Magnéli phase V7O13: theory against experiment

Volume. Calculations give 10.06 Å³/atom with HSE, 9.97 Å³/atom with r2SCAN+U+rVV10, 9.92 Å³/atom with r²SCAN and 10.07 Å³/atom with r2SCAN+U. Measurements give 9.93 Å³/atom (diffraction).

Formation energy. Calculations give -2.624 eV/atom with HSE, -2.491 eV/atom with r2SCAN+U+rVV10, -2.659 eV/atom with r²SCAN and -2.485 eV/atom with r2SCAN+U. Experiment gives -4811.5 kJ/mol, or -2.4934 eV/atom (formation enthalpy, 298 K).